First-principles data

Formula	Symmetry	Method	Volume [Å³ per atom]	observed
LaInAs2	P3m1	r2SCAN+rVV10	29.4	-
gamma-TiCu	P4/nmm	r²SCAN	14.1	volume 14.22 Å³/atom (diffraction)
tetragonal TaPd5Te	P4/mmm	GGA-PBEsol	17.2	-
triclinic Mg13ZnGe14Sb27P	P1	HSEsol	29.9	-
orthorhombic Ni3Si5P	Imm2	r²SCAN	13.2	-
tetragonal Zr12Sn2RuO28(AsO4)	I-42m	r²SCAN	11.2	-
rhombohedral Nb3Sn2C2	R-3m	GGA-PBEsol	15.3	-
Ni2TiSi2O8	Pc	r2SCAN+U	10.7	-
tetragonal YScSb	P4/nmm	r²SCAN	25.7	-
orthorhombic KNbTeO6	Ima2	GGA-PBEsol	15.3	-
rhombohedral magnesium tellurite	R-3	r2SCAN+rVV10	14.6	-
orthorhombic LiIn5Se8	Pmma	r2SCAN+rVV10	25.9	-